First-principles data

## monoclinic Co2TaB2 (space group C2/m)
r2SCAN meta-GGA results
G-modulus: 114 GPa
Young's modulus E: 295 GPa

## hexagonal Mo3CsSe3 (space group P6_3/m)
r2SCAN meta-GGA results
G-modulus: 17 GPa
Young's modulus E: 43 GPa

## orthorhombic Rb2SiAs2 (space group Ibam)
r2SCAN+rVV10 results
G-modulus: 9 GPa
Young's modulus E: 25 GPa

## trigonal TlTc2Zr3 (space group P-3m1)
r2SCAN meta-GGA results
G-modulus: 53 GPa
Young's modulus E: 143 GPa

## cubic Al8As7N (space group F-43m)
r2SCAN+rVV10 results
G-modulus: 48 GPa
Young's modulus E: 120 GPa

## monoclinic Ga3NiHf2 (space group Cm)
r2SCAN meta-GGA results
G-modulus: 76 GPa
Young's modulus E: 194 GPa

## α-Ge3N4
r2SCAN meta-GGA results
G-modulus: 99 GPa
Young's modulus E: 253 GPa
experiment: Ge3N4 (Fd-3m): shear modulus 188 GPa (laser ultrasonics)

## trigonal Al2WV3C2 (space group P3m1)
r2SCAN meta-GGA results
G-modulus: 138 GPa
Young's modulus E: 336 GPa